Relaxed structures from a DFT study of Mo on Ta's site in SrBi2Ta2O9 (Cmc21)

They can include metastable forms and reference structures, such as a clean host or a free molecule. Learned potentials proposed many of the starting structures, and made any amorphous part.

A periodic cell (Bi16MoO72Sr8Ta15, charge +1), relaxed in r2SCAN with forces of up to 0.13 eV/Å left:
112
Lattice="0 0 -11.1166 0 11.1055 -5.5583 12.5713 -2.7764 0" pbc="T T T"
O 10.478 8.401 -15.508
O 1.708 8.374 -15.4
O 6.307 8.424 -15.109
O 8.625 4.533 -14.115
O 0.012 6.694 -14.082
O 3.955 7.318 -14.102
Ta 10.476 4.176 -14.01
Ta 2.103 6.963 -13.994
Sr 12.558 6.954 -13.999
Bi 5.028 4 -13.536
Bi 7.539 6.767 -13.525
Bi 5.034 9.542 -13.533
O 10.472 2.688 -12.741
O 2.118 5.471 -12.731
O 10.481 8.248 -12.744
O 1.7 2.721 -12.622
O 10.877 5.493 -12.622
O 1.702 8.293 -12.627
O 6.298 2.676 -12.344
O 6.273 5.457 -12.326
O 6.3 8.237 -12.332
O 8.618 1.011 -11.328
O 3.951 3.769 -11.339
O 0.008 4.385 -11.281
O 8.627 6.555 -11.324
O 3.942 9.351 -11.349
O 0.019 9.968 -11.319
Sr 0.002 1.384 -11.2
Ta 10.465 1.374 -11.23
Ta 2.105 4.146 -11.22
Sr 0 6.917 -11.208
Ta 10.471 6.927 -11.232
Ta 2.09 9.692 -11.205
Bi 7.53 -1.206 -10.758
Bi 5.055 1.557 -10.824
Bi 5.03 7.122 -10.752
Bi 7.536 4.34 -10.737
O 10.469 2.85 -9.958
O 2.12 5.618 -9.951
O 10.467 8.4 -9.959
O 2.101 0.087 -9.926
O 10.865 0.038 -9.84
O 1.722 2.791 -9.826
O 10.891 5.602 -9.849
O 1.716 8.38 -9.843
O 6.263 0.103 -9.562
O 6.263 2.864 -9.555
O 6.299 8.424 -9.554
O 6.264 5.647 -9.54
O 8.626 4.554 -8.555
Ta 10.443 -1.368 -8.452
O 8.608 -1.024 -8.529
O 0.042 1.154 -8.527
O 3.809 1.714 -8.55
Ta 10.474 4.181 -8.453
O 0.013 6.705 -8.52
O 3.952 7.325 -8.543
Mo 2.064 1.386 -8.422
Sr 0.003 4.171 -8.444
Ta 2.104 6.945 -8.434
Sr 12.567 6.951 -8.414
Bi 7.522 1.232 -7.979
Bi 5.051 4.05 -7.963
Bi 7.547 6.785 -7.97
Bi 5.022 9.538 -7.974
O 2.122 -0.042 -7.228
O 10.471 2.696 -7.187
O 2.128 5.439 -7.201
O 10.456 8.244 -7.185
O 10.884 -0.06 -7.069
O 1.727 2.664 -7.097
O 10.873 5.5 -7.061
O 1.714 8.266 -7.048
O 6.266 -0.084 -6.779
O 6.282 2.685 -6.79
O 6.271 5.468 -6.782
O 6.302 8.25 -6.772
O 8.625 1.012 -5.779
O 3.939 3.766 -5.795
O 0.024 4.386 -5.77
O 8.618 6.564 -5.768
O 3.952 9.348 -5.76
Ta 10.469 1.374 -5.68
Ta 2.099 4.172 -5.651
Ta 10.467 6.93 -5.672
Ta 2.1 9.714 -5.661
O 0.007 9.958 -5.739
Sr 12.555 -1.398 -5.64
Sr 12.564 4.157 -5.647
Bi 7.536 -1.207 -5.2
Bi 5.025 1.57 -5.185
Bi 7.548 4.345 -5.179
Bi 5.026 7.135 -5.178
O 2.122 0.091 -4.426
O 10.482 2.843 -4.404
O 2.139 5.624 -4.4
O 10.873 0.047 -4.29
O 1.702 2.816 -4.301
O 10.872 5.595 -4.288
O 6.271 0.094 -3.994
O 6.3 2.874 -3.995
O 6.271 5.649 -3.996
O 8.62 -1.004 -2.988
O 0.003 1.145 -2.964
O 3.95 1.777 -2.984
Ta 10.469 -1.374 -2.892
Ta 2.1 1.405 -2.888
Sr 12.565 1.393 -2.862
Bi 7.55 1.21 -2.434
O 2.121 -0.088 -1.63
O 10.872 -0.057 -1.502
O 6.262 -0.072 -1.215

A periodic cell (Bi16MoO72Sr8Ta15, charge -1), relaxed in r2SCAN:
112
Lattice="0 0 -11.1166 0 11.1055 -5.5583 12.5713 -2.7764 0" pbc="T T T"
O 10.467 8.428 -15.539
O 1.683 8.333 -15.423
O 6.299 8.445 -15.103
O 12.548 3.915 -14.078
O 8.625 4.574 -14.122
O 3.956 7.33 -14.116
Ta 10.488 4.183 -14.014
Ta 2.098 6.944 -14.025
Sr 0.043 9.742 -14.004
Bi 5.02 4.002 -13.515
Bi 7.549 6.769 -13.514
Bi 5.017 9.546 -13.515
O 10.431 2.671 -12.777
O 10.458 8.232 -12.774
O 2.098 5.52 -12.69
O 1.68 2.755 -12.642
O 10.871 5.489 -12.616
O 1.684 8.287 -12.639
O 6.302 2.677 -12.34
O 6.279 5.46 -12.331
O 6.295 8.24 -12.332
O 3.964 3.787 -11.361
O 8.632 0.987 -11.334
O 12.561 1.644 -11.295
O 8.624 6.546 -11.328
O 12.551 7.181 -11.287
O 3.958 9.335 -11.337
Ta 2.099 9.726 -11.271
Sr 0.057 1.384 -11.204
Ta 10.487 1.384 -11.238
Ta 2.103 4.137 -11.225
Sr 0.033 6.94 -11.216
Ta 10.484 6.939 -11.234
Bi 5.067 1.57 -10.822
Bi 7.552 -1.191 -10.738
Bi 7.552 4.37 -10.729
Bi 5.021 7.147 -10.738
O 10.436 2.876 -9.991
O 10.431 8.43 -9.986
O 2.078 -0.012 -9.883
O 1.719 2.826 -9.866
O 2.114 5.612 -9.909
O 1.695 8.367 -9.856
O 10.883 0.063 -9.838
O 10.87 5.616 -9.84
O 6.278 0.122 -9.563
O 6.276 2.877 -9.553
O 6.303 8.438 -9.551
O 6.267 5.656 -9.536
O 8.629 -0.997 -8.559
O 8.624 4.567 -8.559
Ta 10.48 -1.363 -8.456
O 0.021 1.17 -8.517
Mo 2.092 1.405 -8.461
O 3.842 1.715 -8.5
O 12.557 3.922 -8.522
Ta 10.483 4.18 -8.457
Ta 2.103 6.976 -8.468
O 3.967 7.344 -8.542
Sr 0.051 4.165 -8.441
Sr 0.033 9.731 -8.444
Bi 7.54 1.231 -7.965
Bi 5.056 4.047 -7.96
Bi 7.561 6.786 -7.954
Bi 5.023 9.533 -7.961
O 10.435 2.672 -7.22
O 10.432 8.227 -7.217
O 10.881 -0.066 -7.059
O 2.065 -0.037 -7.099
O 1.678 2.776 -7.051
O 2.104 5.549 -7.122
O 10.869 5.486 -7.057
O 1.688 8.316 -7.082
O 6.274 -0.087 -6.781
O 6.29 2.686 -6.789
O 6.284 5.467 -6.782
O 6.308 8.248 -6.772
O 8.625 0.991 -5.779
O 3.968 3.797 -5.771
O 8.626 6.56 -5.775
O 3.963 9.345 -5.77
Sr 0.05 1.382 -5.672
Ta 10.485 1.387 -5.678
O 12.546 1.646 -5.733
Ta 2.103 4.129 -5.713
Sr 0.036 6.935 -5.67
Ta 10.492 6.939 -5.678
O 12.555 7.187 -5.75
Ta 2.104 9.723 -5.659
Bi 7.551 -1.183 -5.189
Bi 5.028 1.598 -5.181
Bi 7.568 4.371 -5.158
Bi 5.021 7.147 -5.167
O 10.421 2.879 -4.432
O 2.105 0.032 -4.325
O 10.873 0.063 -4.283
O 1.701 2.812 -4.287
O 2.088 5.58 -4.346
O 10.877 5.616 -4.284
O 6.279 0.113 -3.996
O 6.31 2.889 -3.991
O 6.28 5.673 -3.995
O 12.555 -1.634 -2.965
O 8.627 -0.973 -2.987
O 3.964 1.785 -2.977
Ta 10.489 -1.368 -2.896
Ta 2.107 1.407 -2.904
Sr 0.034 4.175 -2.888
Bi 7.564 1.202 -2.423
O 2.103 -0.017 -1.557
O 10.887 -0.067 -1.494
O 6.264 -0.065 -1.207

A periodic cell (Bi16MoO72Sr8Ta15, atomic moments summing to 0.9 μB), relaxed in r2SCAN with forces of up to 0.10 eV/Å left:
112
Lattice="0 0 -11.1166 0 11.1055 -5.5583 12.5713 -2.7764 0" pbc="T T T"
O 10.485 8.404 -15.519
O 1.69 8.344 -15.418
O 6.299 8.434 -15.109
O 12.568 3.909 -14.079
O 8.631 4.554 -14.128
O 3.955 7.322 -14.121
Ta 10.488 4.177 -14.015
Ta 2.101 6.939 -14.022
Sr 0.023 9.734 -14.003
Bi 5.029 3.998 -13.531
Bi 7.549 6.769 -13.519
Bi 5.021 9.543 -13.527
O 10.452 2.682 -12.757
O 10.483 8.242 -12.755
O 2.115 5.484 -12.723
O 1.693 2.733 -12.63
O 10.879 5.492 -12.625
O 1.7 8.275 -12.632
O 6.305 2.674 -12.346
O 6.281 5.455 -12.333
O 6.295 8.236 -12.337
O 3.96 3.774 -11.356
O 8.63 0.995 -11.339
O 0.004 4.404 -11.294
O 8.628 6.55 -11.331
O 3.955 9.325 -11.337
Ta 2.101 9.71 -11.253
O 0.002 9.949 -11.295
Sr 0.028 1.377 -11.208
Ta 10.479 1.376 -11.238
Ta 2.108 4.136 -11.226
Sr 0.018 6.928 -11.215
Ta 10.482 6.929 -11.235
Bi 7.535 -1.207 -10.757
Bi 5.068 1.563 -10.833
Bi 7.549 4.353 -10.734
Bi 5.026 7.132 -10.747
O 10.452 2.853 -9.97
O 10.455 8.404 -9.966
O 2.091 0.012 -9.903
O 2.129 5.622 -9.945
O 10.881 5.598 -9.85
O 1.703 8.369 -9.851
O 10.878 0.041 -9.845
O 1.72 2.823 -9.849
O 6.273 0.107 -9.565
O 6.277 2.867 -9.558
O 6.303 8.427 -9.553
O 6.271 5.648 -9.539
O 8.628 4.558 -8.559
Ta 10.463 -1.37 -8.458
O 8.622 -1.021 -8.541
O 0.045 1.164 -8.52
Mo 2.086 1.391 -8.455
O 3.831 1.708 -8.526
Ta 10.481 4.175 -8.457
O 0.003 6.692 -8.524
Ta 2.105 6.96 -8.461
O 3.963 7.335 -8.544
Sr 0.025 4.16 -8.437
Sr 0.017 9.725 -8.44
Bi 7.533 1.227 -7.98
Bi 5.058 4.053 -7.96
Bi 7.559 6.782 -7.969
Bi 5.023 9.529 -7.968
O 10.454 2.684 -7.199
O 2.118 5.499 -7.162
O 10.449 8.239 -7.194
O 2.088 -0.055 -7.131
O 10.886 -0.064 -7.068
O 1.698 2.735 -7.055
O 10.877 5.492 -7.065
O 1.702 8.29 -7.073
O 6.272 -0.09 -6.783
O 6.287 2.679 -6.795
O 6.284 5.466 -6.786
O 6.311 8.248 -6.772
O 8.627 0.993 -5.778
O 3.963 3.79 -5.777
O 8.63 6.556 -5.771
O 3.958 9.33 -5.77
O 0.002 9.956 -5.753
Sr 0.024 1.373 -5.665
Ta 10.478 1.374 -5.68
Ta 2.104 4.131 -5.697
O -0.001 4.403 -5.745
Sr 0.018 6.922 -5.665
Ta 10.487 6.928 -5.679
Ta 2.103 9.708 -5.664
Bi 7.547 -1.201 -5.199
Bi 5.028 1.583 -5.184
Bi 7.568 4.359 -5.165
Bi 5.019 7.132 -5.174
O 2.12 0.042 -4.354
O 10.452 2.852 -4.413
O 2.111 5.599 -4.383
O 10.879 0.045 -4.292
O 1.709 2.813 -4.285
O 10.886 5.598 -4.293
O 6.279 0.101 -4
O 6.311 2.878 -3.996
O 6.279 5.658 -3.994
O 8.628 -0.991 -2.99
O 0.001 1.14 -2.963
O 3.961 1.779 -2.981
Ta 10.483 -1.374 -2.897
Ta 2.109 1.399 -2.897
Sr 0.018 4.165 -2.882
Bi 7.559 1.202 -2.43
O 2.122 -0.052 -1.584
O 10.886 -0.062 -1.503
O 6.265 -0.073 -1.212

A periodic cell (Bi36MoO162Sr18Ta35, charge +1), relaxed in r2SCAN:
252
Lattice="12.5713 8.3291 0 12.5713 -8.3291 0 0 0 -16.6749" pbc="T T T"
Bi 5.068 1.552 -16.397
Bi 7.545 -1.209 -16.298
Bi 17.592 -1.204 -16.303
Bi 20.095 1.565 -16.322
Bi 7.535 4.341 -16.296
Bi 17.599 4.345 -16.305
O 10.457 -2.706 -15.517
O 14.691 -2.713 -15.515
O 2.095 0.092 -15.486
O 23.041 0.073 -15.509
O 10.456 2.851 -15.518
O 14.689 2.854 -15.516
O 10.865 -5.511 -15.397
O 14.29 -5.532 -15.381
O 10.876 0.049 -15.402
O 14.273 0.046 -15.399
O 10.873 5.601 -15.402
O 14.272 5.61 -15.397
O 6.304 -2.688 -15.106
O 18.832 -2.69 -15.093
O 6.265 0.098 -15.119
O 18.868 0.089 -15.106
O 6.266 2.86 -15.119
O 18.835 2.867 -15.111
O 12.607 -7.178 -14.088
O 12.572 -1.635 -14.084
O 8.621 -1.006 -14.118
O 16.521 -1.012 -14.107
O 3.812 1.708 -14.104
O 21.176 1.754 -14.09
O 12.573 3.922 -14.082
O 8.62 4.55 -14.114
O 16.521 4.55 -14.11
Mo 14.639 -6.949 -13.983
Sr 12.572 -4.158 -14.004
Ta 10.47 -1.375 -14.013
Ta 14.669 -1.377 -14.013
Sr 12.572 1.397 -13.99
Ta 23.011 1.407 -14.014
Ta 10.469 4.176 -14.012
Ta 14.672 4.178 -14.012
Sr 12.558 6.949 -14
Bi 7.527 -4.33 -13.527
Bi 17.628 -4.28 -13.523
Bi 5.028 -1.568 -13.531
Bi 20.114 -1.544 -13.529
Bi 7.531 1.22 -13.533
Bi 17.598 1.214 -13.521
O 14.683 -2.882 -12.758
O 2.114 -0.038 -12.784
O 14.291 -5.664 -12.66
O 10.46 -2.857 -12.74
O 23.048 -0.074 -12.741
O 10.46 2.698 -12.74
O 14.685 2.702 -12.735
O 10.881 -5.61 -12.628
O 10.872 -0.057 -12.621
O 14.274 -0.064 -12.615
O 10.873 5.499 -12.621
O 14.269 5.516 -12.63
O 6.297 -2.866 -12.33
O 18.842 -2.861 -12.336
O 6.265 -0.088 -12.336
O 18.872 -0.089 -12.325
O 6.286 2.686 -12.346
O 18.833 2.691 -12.326
O 16.508 -4.56 -11.356
O 3.938 -1.753 -11.354
O 8.624 -4.549 -11.336
O 12.589 -3.941 -11.329
O 21.194 -1.763 -11.34
O 8.619 1.008 -11.336
O 16.519 1.004 -11.328
O 12.573 1.625 -11.306
O 12.585 7.194 -11.324
Sr 12.555 -6.949 -11.2
Ta 10.467 -4.178 -11.237
Ta 14.669 -4.15 -11.214
Sr 12.563 -1.395 -11.211
Ta 10.467 1.374 -11.233
Ta 14.669 1.376 -11.229
Sr 12.567 4.144 -11.217
Ta 10.468 6.927 -11.235
Ta 14.656 6.904 -11.205
Bi 7.536 -1.204 -10.748
Bi 17.597 -1.197 -10.734
Bi 5.028 1.57 -10.742
Bi 20.11 1.569 -10.743
Bi 7.547 4.342 -10.73
Bi 17.602 4.339 -10.741
O 10.477 -2.705 -9.963
O 14.703 -2.697 -9.964
O 2.115 0.096 -9.994
O 23.034 0.075 -9.96
O 10.46 2.854 -9.962
O 14.684 2.855 -9.958
O 14.266 -5.504 -9.858
O 10.874 -5.501 -9.845
O 10.873 0.052 -9.842
O 14.27 0.052 -9.837
O 10.886 5.608 -9.848
O 14.273 5.611 -9.837
O 6.297 -2.679 -9.551
O 18.844 -2.677 -9.551
O 6.301 2.875 -9.551
O 6.27 0.098 -9.548
O 18.87 0.101 -9.542
O 18.84 2.876 -9.549
O 8.625 -1.01 -8.556
O 3.948 1.774 -8.56
O 21.192 1.774 -8.555
O 8.627 4.552 -8.567
O 16.515 4.552 -8.553
O 12.573 -7.185 -8.528
Ta 10.467 -6.927 -8.451
Ta 14.67 -6.927 -8.455
O 12.578 -1.635 -8.528
Ta 10.473 -1.375 -8.451
O 16.519 -1.001 -8.549
O 12.576 3.922 -8.528
Ta 10.476 4.177 -8.453
Sr 12.565 -4.156 -8.423
Ta 14.67 -1.362 -8.437
Sr 12.568 1.397 -8.43
Ta 14.673 4.162 -8.435
Sr 12.561 6.952 -8.415
Bi 7.542 -4.335 -7.963
Bi 17.602 -4.338 -7.959
Bi 5.031 -1.562 -7.965
Bi 20.112 -1.558 -7.962
Bi 7.544 1.21 -7.964
Bi 17.601 1.218 -7.957
O 10.459 -2.857 -7.182
O 14.689 -2.858 -7.185
O 2.118 -0.088 -7.197
O 23.027 -0.08 -7.182
O 10.46 2.697 -7.184
O 14.694 2.69 -7.176
O 10.873 -5.608 -7.062
O 14.272 -5.607 -7.069
O 10.879 -0.057 -7.062
O 14.27 -0.055 -7.053
O 10.872 5.497 -7.062
O 14.267 5.493 -7.06
O 6.3 -2.868 -6.769
O 18.844 -2.868 -6.769
O 6.274 -0.094 -6.768
O 18.871 -0.091 -6.766
O 6.302 2.682 -6.771
O 18.843 2.687 -6.769
O 16.521 -4.553 -5.773
O 8.622 -4.549 -5.772
O 3.948 -1.774 -5.775
O 21.193 -1.775 -5.772
O 8.627 1.001 -5.772
O 16.52 1.001 -5.765
Ta 10.47 -4.177 -5.671
Ta 14.672 -4.176 -5.672
O 12.573 -3.925 -5.745
Ta 10.474 1.375 -5.672
Ta 14.673 1.375 -5.656
O 12.576 1.631 -5.743
Ta 10.469 6.929 -5.67
Ta 14.672 6.928 -5.673
O 12.572 7.185 -5.746
Sr 12.57 -6.949 -5.65
Sr 12.57 -1.401 -5.644
Sr 12.569 4.156 -5.644
Bi 7.543 -1.216 -5.191
Bi 17.601 -1.209 -5.185
Bi 5.033 1.565 -5.186
Bi 20.113 1.567 -5.183
Bi 7.547 4.344 -5.188
Bi 17.6 4.34 -5.189
O 10.456 -2.699 -4.401
O 14.689 -2.701 -4.401
O 2.118 0.076 -4.402
O 23.024 0.076 -4.4
O 10.46 2.853 -4.401
O 14.691 2.856 -4.395
O 10.873 -5.502 -4.283
O 14.271 -5.502 -4.285
O 14.27 0.049 -4.275
O 10.877 0.052 -4.281
O 10.875 5.604 -4.283
O 14.27 5.606 -4.282
O 6.299 -2.684 -3.992
O 18.843 -2.685 -3.988
O 6.277 0.09 -3.991
O 18.872 0.092 -3.986
O 6.304 2.871 -3.992
O 18.84 2.87 -3.99
O 12.571 -7.186 -2.968
O 12.573 -1.637 -2.963
O 8.624 -1 -2.986
O 16.52 -1.009 -2.987
O 3.949 1.777 -2.988
O 21.192 1.777 -2.991
O 12.576 3.927 -2.958
O 8.624 4.551 -2.992
O 16.521 4.559 -2.989
Ta 10.469 -6.927 -2.893
Ta 14.67 -6.926 -2.896
Sr 12.571 -4.158 -2.87
Ta 10.475 -1.375 -2.892
Ta 14.672 -1.381 -2.886
Sr 12.573 1.4 -2.868
Ta 10.471 4.179 -2.893
Ta 14.673 4.184 -2.888
Sr 12.57 6.952 -2.871
Bi 7.538 -4.336 -2.413
Bi 17.601 -4.327 -2.426
Bi 5.027 -1.569 -2.413
Bi 20.112 -1.566 -2.404
Bi 7.559 1.204 -2.431
Bi 17.597 1.211 -2.413
O 10.464 -2.859 -1.62
O 14.685 -2.864 -1.615
O 2.115 -0.068 -1.61
O 23.022 -0.079 -1.62
O 10.461 2.696 -1.624
O 14.692 2.699 -1.621
O 10.875 -5.608 -1.503
O 14.263 -5.61 -1.502
O 10.879 -0.056 -1.503
O 14.269 -0.057 -1.5
O 10.873 5.501 -1.502
O 14.279 5.508 -1.496
O 6.299 -2.861 -1.213
O 18.841 -2.871 -1.209
O 6.265 -0.07 -1.212
O 18.87 -0.087 -1.208
O 6.303 2.679 -1.231
O 18.835 2.688 -1.214
O 8.619 -4.554 -0.214
O 16.52 -4.566 -0.232
O 12.575 -3.941 -0.166
O 3.947 -1.757 -0.204
O 21.189 -1.777 -0.2
O 8.625 1 -0.221
O 16.52 0.995 -0.212
O 12.575 1.631 -0.184
O 12.573 7.185 -0.182
Sr 12.573 -6.949 -0.089
Ta 10.465 -4.18 -0.117
Ta 14.675 -4.19 -0.11
Sr 12.572 -1.406 -0.092
Ta 10.473 1.374 -0.115
Ta 14.671 1.375 -0.115
Sr 12.572 4.155 -0.092
Ta 10.467 6.927 -0.116
Ta 14.668 6.935 -0.11

A periodic cell (Bi36MoO162Sr18Ta35, charge -1), relaxed in r2SCAN with forces of up to 0.11 eV/Å left:
252
Lattice="12.5713 8.3291 0 12.5713 -8.3291 0 0 0 -16.6749" pbc="T T T"
Bi 5.061 1.56 -16.378
Bi 7.546 -1.207 -16.292
Bi 17.589 -1.201 -16.294
Bi 20.107 1.573 -16.307
Bi 7.541 4.349 -16.284
Bi 17.595 4.351 -16.294
O 10.443 -2.695 -15.529
O 14.695 -2.69 -15.504
O 2.088 -0.008 -15.459
O 23.047 0.084 -15.518
O 14.693 2.829 -15.509
O 10.444 2.858 -15.527
O 10.885 -5.499 -15.395
O 14.292 -5.488 -15.414
O 10.875 0.055 -15.4
O 14.254 0.053 -15.407
O 10.884 5.608 -15.395
O 14.249 5.556 -15.412
O 6.3 -2.678 -15.103
O 18.83 -2.69 -15.089
O 6.268 0.106 -15.118
O 18.869 0.096 -15.107
O 6.268 2.862 -15.108
O 18.843 2.875 -15.107
O 12.6 -7.159 -14.078
O 12.563 -1.64 -14.086
O 8.623 -1 -14.125
O 16.523 -0.994 -14.113
O 3.832 1.701 -14.052
O 21.197 1.771 -14.105
O 12.561 3.902 -14.079
O 8.622 4.555 -14.122
O 16.52 4.557 -14.114
Ta 10.471 -6.92 -14.01
Mo 14.655 -6.933 -14.016
Sr 12.607 -4.172 -13.989
Ta 10.477 -1.38 -14.013
Ta 14.672 -1.381 -14.017
Sr 12.575 1.395 -13.99
Ta 10.477 4.178 -14.01
Ta 14.664 4.183 -14.017
Sr 12.606 6.964 -13.993
Bi 7.538 -4.337 -13.514
Bi 17.619 -4.296 -13.506
Bi 5.015 -1.566 -13.515
Bi 20.121 -1.55 -13.518
Bi 7.538 1.214 -13.527
Bi 17.594 1.211 -13.517
O 10.445 -2.862 -12.747
O 14.69 -2.81 -12.708
O 2.06 -0.06 -12.654
O 23.045 -0.078 -12.747
O 10.441 2.692 -12.746
O 14.687 2.693 -12.736
O 10.886 -5.61 -12.619
O 14.256 -5.57 -12.59
O 10.872 -0.06 -12.62
O 14.25 -0.037 -12.631
O 10.878 5.496 -12.622
O 14.263 5.482 -12.618
O 6.296 -2.868 -12.329
O 18.845 -2.872 -12.34
O 6.268 -0.091 -12.337
O 18.871 -0.094 -12.329
O 6.29 2.68 -12.341
O 18.84 2.683 -12.326
O 21.195 -1.776 -11.353
O 8.626 -4.563 -11.338
O 16.534 -4.535 -11.326
Ta 14.666 -4.21 -11.262
O 12.556 -3.909 -11.286
O 3.956 -1.773 -11.338
Ta 2.101 -1.381 -11.259
O 8.62 0.997 -11.338
O 16.519 0.99 -11.332
O 12.56 1.638 -11.3
O 12.556 7.165 -11.279
Sr 12.608 -6.959 -11.225
Ta 10.479 -4.177 -11.231
Sr 12.585 -1.4 -11.213
Ta 10.471 1.375 -11.234
Ta 14.666 1.374 -11.241
Sr 12.578 4.158 -11.208
Ta 10.481 6.93 -11.233
Bi 7.54 -1.2 -10.743
Bi 17.59 -1.201 -10.729
Bi 5.024 1.582 -10.738
Bi 20.113 1.575 -10.736
Bi 7.556 4.348 -10.725
Bi 17.591 4.35 -10.738
O 10.437 -2.696 -9.964
O 23.015 0.08 -9.964
O 14.687 2.839 -9.952
O 10.439 2.855 -9.964
O 14.664 -2.707 -9.931
O 2.109 0.032 -9.883
O 10.877 -5.501 -9.841
O 14.272 -5.505 -9.818
O 14.259 0.049 -9.848
O 10.87 0.052 -9.842
O 10.859 5.604 -9.84
O 14.257 5.579 -9.838
O 18.848 -2.675 -9.551
O 6.268 0.101 -9.55
O 6.294 -2.676 -9.549
O 18.866 0.102 -9.544
O 6.303 2.875 -9.548
O 18.842 2.88 -9.546
O 8.618 -0.995 -8.554
O 16.52 -0.996 -8.562
O 21.196 1.784 -8.555
O 8.616 4.551 -8.559
O 12.563 -7.186 -8.515
Ta 10.477 -6.927 -8.454
Ta 14.672 -6.927 -8.461
O 12.558 -1.629 -8.517
Ta 10.469 -1.376 -8.454
Ta 14.668 -1.389 -8.47
O 3.957 1.774 -8.546
O 12.556 3.913 -8.521
Ta 10.472 4.176 -8.451
Ta 14.667 4.193 -8.469
O 16.524 4.55 -8.547
Sr 12.585 -4.154 -8.436
Sr 12.579 1.394 -8.433
Sr 12.587 6.95 -8.44
Bi 7.544 -4.34 -7.962
Bi 17.596 -4.344 -7.957
Bi 5.026 -1.566 -7.96
Bi 20.112 -1.56 -7.957
Bi 7.542 1.21 -7.961
Bi 17.592 1.215 -7.958
O 10.444 -2.858 -7.186
O 14.685 -2.837 -7.159
O 23.019 -0.081 -7.184
O 10.439 2.692 -7.185
O 14.674 2.705 -7.177
O 10.873 -5.607 -7.06
O 14.259 -5.596 -7.053
O 10.865 -0.055 -7.061
O 2.11 -0.047 -7.125
O 14.261 -0.047 -7.07
O 10.87 5.495 -7.062
O 14.267 5.504 -7.064
O 6.299 -2.869 -6.768
O 18.84 -2.868 -6.768
O 6.27 -0.095 -6.768
O 18.868 -0.091 -6.767
O 6.297 2.681 -6.767
O 18.845 2.683 -6.769
O 8.622 -4.556 -5.772
O 16.523 -4.551 -5.771
O 3.949 -1.783 -5.772
O 21.193 -1.778 -5.774
O 8.616 0.997 -5.769
O 16.522 1.003 -5.776
Sr 12.581 -6.954 -5.656
Ta 10.473 -4.177 -5.674
Ta 14.667 -4.186 -5.678
O 12.564 -3.914 -5.739
Sr 12.58 -1.394 -5.658
Ta 10.468 1.375 -5.675
Ta 14.667 1.375 -5.684
O 12.559 1.632 -5.745
Sr 12.579 4.153 -5.655
Ta 10.474 6.929 -5.674
Ta 14.67 6.932 -5.674
O 12.564 7.182 -5.74
Bi 7.54 -1.214 -5.188
Bi 17.595 -1.204 -5.18
Bi 5.027 1.572 -5.177
Bi 20.116 1.57 -5.18
Bi 7.542 4.345 -5.183
Bi 17.593 4.341 -5.185
O 10.441 -2.694 -4.407
O 14.682 -2.707 -4.39
O 2.117 0.048 -4.366
O 23.019 0.079 -4.404
O 14.681 2.845 -4.399
O 10.445 2.857 -4.408
O 10.875 -5.497 -4.28
O 14.268 -5.508 -4.287
O 10.868 0.055 -4.281
O 14.263 0.051 -4.293
O 10.873 5.606 -4.281
O 14.259 5.592 -4.287
O 6.296 -2.684 -3.991
O 18.844 -2.678 -3.989
O 6.274 0.093 -3.989
O 18.871 0.096 -3.987
O 6.303 2.87 -3.986
O 18.843 2.873 -3.989
O 12.567 -7.193 -2.97
O 12.561 -1.631 -2.972
O 8.619 -0.993 -2.986
O 16.521 -0.999 -2.996
O 3.953 1.777 -2.981
O 21.198 1.784 -2.992
O 12.564 3.914 -2.965
O 8.619 4.551 -2.996
O 16.523 4.558 -2.998
Ta 10.478 -6.929 -2.89
Ta 14.67 -6.929 -2.888
Sr 12.581 -4.152 -2.875
Ta 10.473 -1.376 -2.895
Ta 14.67 -1.381 -2.894
Sr 12.577 1.396 -2.878
Ta 10.471 4.176 -2.896
Ta 14.667 4.185 -2.893
Sr 12.583 6.946 -2.87
Bi 7.543 -4.342 -2.405
Bi 17.591 -4.332 -2.406
Bi 5.018 -1.576 -2.401
Bi 20.116 -1.57 -2.397
Bi 7.552 1.199 -2.423
Bi 17.595 1.208 -2.407
O 10.451 -2.865 -1.631
O 14.679 -2.828 -1.613
O 2.112 -0.051 -1.59
O 23.014 -0.087 -1.626
O 10.445 2.69 -1.632
O 14.689 2.698 -1.621
O 10.888 -5.616 -1.496
O 14.259 -5.591 -1.52
O 10.874 -0.06 -1.502
O 14.255 -0.044 -1.514
O 10.867 5.493 -1.501
O 14.269 5.493 -1.512
O 6.3 -2.864 -1.211
O 18.844 -2.876 -1.208
O 6.253 -0.068 -1.202
O 18.868 -0.094 -1.21
O 6.294 2.67 -1.219
O 18.84 2.683 -1.212
O 8.629 -4.563 -0.218
O 16.529 -4.555 -0.246
O 12.569 -3.915 -0.184
O 3.958 -1.77 -0.216
O 21.196 -1.786 -0.197
O 8.621 0.998 -0.22
O 16.518 0.984 -0.218
O 12.564 1.636 -0.191
O 12.565 7.173 -0.195
Sr 12.611 -6.955 -0.081
Ta 10.48 -4.18 -0.116
Ta 14.67 -4.197 -0.103
Ta 2.103 -1.388 -0.094
Sr 12.582 -1.4 -0.096
Ta 10.472 1.375 -0.116
Ta 14.667 1.372 -0.117
Sr 12.577 4.153 -0.1
Ta 10.48 6.928 -0.112
